tetragonal Bi2ErO4I (space group P4/mmm) by DFT (PBEsol) → lattice constant a 3.877 Å, lattice constant c 9.516 Å [observed: a = 3.89, c = 9.554 Å (diffraction)]
half-Heusler TaCoSn (space group F-43m), (110) surface, 4.2 Å film by DFT (PBEsol) → surface energy 2.23 J/m²
HfPdSi (space group P21/m), (010) surface, 5.8 Å film by r2SCAN meta-GGA → mean distance to the nearest neighbour 2.534 Å, distance between the film's outermost nuclei 4.181 Å, shortest distance between two atoms 2.407 Å
hexagonal lanthanum fluoroselenide(11-20) (space group P6_3/mmc), thickness t = 8.4 Å by DFT-LDA (remark: doubtful: it includes the strain energy of another functional's geometry) → surface energy 0.93 J/m²
orthorhombic Ca2SrTe3 (space group Immm) by vdW-DF3-opt2 → transverse speed of sound in a polycrystal 2.330 km/s, elastic Debye temperature 239.6 K
orthorhombic Mo3V(010) (space group Immm), thickness t = 4.4 Å by HSE06 hybrid DFT → work function 4.47 eV
rhombohedral Al3Ag4(11-20) (space group R3m), thickness t = 5.8 Å by r2SCAN meta-GGA → work function 4.21 eV
hexagonal TaYN2(11-20) (space group P6_3/mmc), thickness t = 4.7 Å by r2SCAN meta-GGA → mean distance to the nearest neighbour 2.050 Å, distance between the film's outermost nuclei 3.595 Å, shortest distance between two atoms 1.918 Å
monoclinic AlMnCa2O5 (space group Cm), Sn-on-Al substitution, site fraction 1/4 by PBEsol+DMFT → largest lasting moment of a d shell in the paramagnet 4.259 μB, largest instantaneous moment of a d shell 4.342 μB
Sc4InGeC2 (space group P-6m2) by DFT (PBEsol) → elastic constant C33 201.6 GPa, elastic constant C44 54.19 GPa, Poisson's ratio (Hill average) 0.227, longitudinal speed of sound in a polycrystal 6.263 km/s, transverse speed of sound in a polycrystal 3.723 km/s, elastic Debye temperature 476.0 K
tetragonal NbTaTi2C4 (space group I4/mmm), neutral Ti vacancy defect, cell size N_atoms = 32 by r2SCAN meta-GGA → density of states within about 0.4 eV of the Fermi level 0.258 states/eV per atom
trigonal Mo3TiSe2Te6 (space group P3m1) by r2SCAN meta-GGA → density of states within about 0.4 eV of the Fermi level 0.231 states/eV per atom
tetragonal AlPt7Ge2 (space group I4/mmm), Sb-on-Ge substitution, site fraction 1/6 by DFT-LDA (remark: doubtful: it includes the strain energy of another functional's geometry) → substitution energy 0.52 eV
tetragonal GaBaSbF (space group P4/nmm) by HSE06 hybrid DFT → density of states within about 0.2 eV of the Fermi level 0.164 states/eV per atom
tetragonal Cu8Ru (space group I4/mmm) by r2SCAN meta-GGA → volume 11.8 Å³ per atom
tetragonal GaPt2CaSi(100) (space group P4/nmm), thickness t = 4.1 Å by r²SCAN+D3(BJ)-ATM → surface energy 1.29 J/m²
CaMoO4 (space group I41/amd), (110) surface, 10.4 Å film by DFT (PBEsol) → surface energy 0.50 J/m²
monoclinic Sn2Te5(010) (space group C2/m), thickness t = 6.4 Å by HSE06 hybrid DFT → ionization potential 4.64 eV
tetragonal BiCu2Pd9 (space group P4/mmm), neutral Pd vacancy defect (site 2 of 4), cell size N_atoms = 24 by v2-sregTM → density of states within about 0.4 eV of the Fermi level 0.802 states/eV per atom
YScSb (space group P4/nmm) by DFT-LDA → density of states within about 0.2 eV of the Fermi level 0.903 states/eV per atom
cubic NbTa3C4 (space group Pm-3m) by rev-vdW-DF2 (remark: doubtful: it includes the strain energy of another functional's geometry) → energy of mixing from NbC and TaC in the Fm-3m structure -0.483 meV/atom
tetragonal NaRb5O2Te (space group P4/mmm), neutral Te vacancy defect, cell size N_atoms = 36 by DFT (PBEsol) → net spin moment of the cell 0.000 μB, largest spin moment on one atom 0.005 μB
trigonal InAg4Au(11-20) (space group P3m1), thickness t = 5.9 Å by HSEsol → work function 4.33 eV
triclinic Zn2Ca3Sr2 (space group P-1), neutral Ca vacancy defect (4-fold site), cell size N_atoms = 35 by r²SCAN+rVV10 → density of states within about 0.4 eV of the Fermi level 1.036 states/eV per atom
GaS (space group R-3m), Al substituting for Ga, 7.14% Al by HSE06+D3 → lattice constant a 3.589 Å, lattice constant c 23.73 Å, mean distance from the doped site to its 4 nearest neighbours 2.338 Å, change in volume per atom -0.136 %
monoclinic GaIn2P2Sb(010) (space group Cm), thickness t = 6.3 Å by HSE06 hybrid DFT → ionization potential 5.33 eV
Y2NO (space group R-3m) by DFT (PBEsol) (remark: without LO-TO splitting) → highest zone-center phonon frequency 463 cm⁻¹
cubic ZrAg3KSe4 (space group P-43m) by MS-PBEl → volume 30.9 Å³ per atom
hexagonal InGdMg (space group P-62m), neutral In vacancy defect (next to 3 Gd and 6 Mg), cell size N_atoms = 27 by r2SCAN meta-GGA (remark: doubtful: the average over energy may be far from the value at the Fermi level itself, and can even change the other way) → density of states within about 0.4 eV of the Fermi level 0.439 states/eV per atom, spin polarisation near the Fermi level 8.53 %
orthorhombic Ga2AlPt3Zr3 (space group Amm2) by DFT (PBEsol) → mean distance from Al to its 4 nearest neighbours 2.584 Å
tetragonal InNi5P (space group P4/mmm), Sb-on-P substitution, site fraction 1/4 by r2SCAN meta-GGA (remark: doubtful: the average over energy may be far from the value at the Fermi level itself, and can even change the other way) → density of states within about 0.4 eV of the Fermi level 0.419 states/eV per atom
TiS2I2, Cl-on-S substitution (site 1 of 2) in a sheet, site fraction 1/12 by DFT (PBEsol) (remark: doubtful) → electron affinity 5.22 eV